{"compound": "orthorhombic CrTiSb", "space_group": "Pnma, orthorhombic", "method": "AM05", "mean density of states in a window of roughly ±0.4 eV centred on EF [states/eV per atom]": 0.897, "largest on-site spin moment [Bohr magnetons]": 1.677}
{"compound": "rhombohedral V3Te4", "space_group": "R-3, rhombohedral", "method": "PET-OMat-S (machine-learned potential)", "E_f [eV per atom]": -0.3}
{"compound": "monoclinic Zn3Pb3S2Se4", "space_group": "Cm, monoclinic", "method": "HSE", "calculated band gap [eV]": 1.6}
{"compound": "rhombohedral SnSe (tin selenide)", "space_group": "R-3m, rhombohedral", "observed": "SnSe (Pnma): band gap 0.88 eV (polycrystal, 95% dense, UV-Vis-NIR reflectance)", "method": "HSE", "calculated band gap [eV]": 0.2}
{"compound": "tetragonal MgLi2SiS4", "space_group": "I-4, tetragonal", "method": "GGA-PBEsol", "electron effective mass [mₑ]": 0.50}
{"compound": "orthorhombic Pb3Sn3C4Ge2", "space_group": "Pmm2, orthorhombic", "system": "ε_[100] = -1%, uniaxial", "method": "WC", "calculated band gap [eV]": 0.0}
{"compound": "trigonal Bi2CaO6", "space_group": "P-31m, trigonal", "system": "+1% biaxial strain parallel to (10-10)", "method": "HSE06+BSE", "remark": "doubtful: the reference from which the result counts may be unsound", "binding energy of the lowest Q = 0 exciton [eV]": 0.549}
{"compound": "monoclinic VZrSi2O7", "space_group": "C2, monoclinic", "system": "antiferromagnetic order between adjacent (110) planes", "method": "r²SCAN", "calculated band gap [eV]": 1.5}
{"compound": "kesterite-type CZTSe", "system": "+2.25% biaxial strain parallel to (110)", "observed": "unstrained Cu2ZnSnSe4 (I-42m): volume 22.93 Å³/atom (diffraction)", "method": "PET-OMat-S+D3(BJ) (machine-learned potential)", "volume per atom [Å^3/atom]": 23}
{"compound": "Y2InGa2As5", "space_group": "I4mm", "method": "OFR2", "E_f [eV per atom]": -0.6}
{"compound": "CrPt2In", "space_group": "P4/mmm", "system": "+2.4% biaxial strain in the (001) plane", "method": "GGA-PBEsol", "largest on-site spin moment [Bohr magnetons]": 3.549, "average in-plane normal stress (+ tensile, − compressive) [GPa]": 3.935}
{"compound": "monoclinic MgSnN2 (magnesium tin nitride)", "space_group": "Cm, monoclinic", "observed": "MgSnN2 (alloy, Fm-3m): band gap 2.3 eV", "method": "evGW0@r2SCAN", "calculated band gap [eV]": 1.8}
{"compound": "trigonal C9Si7", "space_group": "P3m1, trigonal", "method": "r²SCAN", "mean density of states in a window of roughly ±0.4 eV centred on EF [states/eV per atom]": 0.150}
{"compound": "Co2NiPd", "space_group": "P4/nmm", "system": "on the lattice of Co2PtPd", "method": "MS1", "net spin moment [μ_B/atom]": 1.2}
{"compound": "Ti2Nb2RuAl7", "space_group": "Imm2", "method": "PET-OMat-S (machine-learned potential)", "E_f [eV per atom]": -0.4}
{"compound": "RhFeNi2O6", "space_group": "R3", "system": "R3 order with 75% unlike pairs", "method": "GGA-PBEsol", "remark": "doubtful", "volume per atom [Å^3/atom]": 9}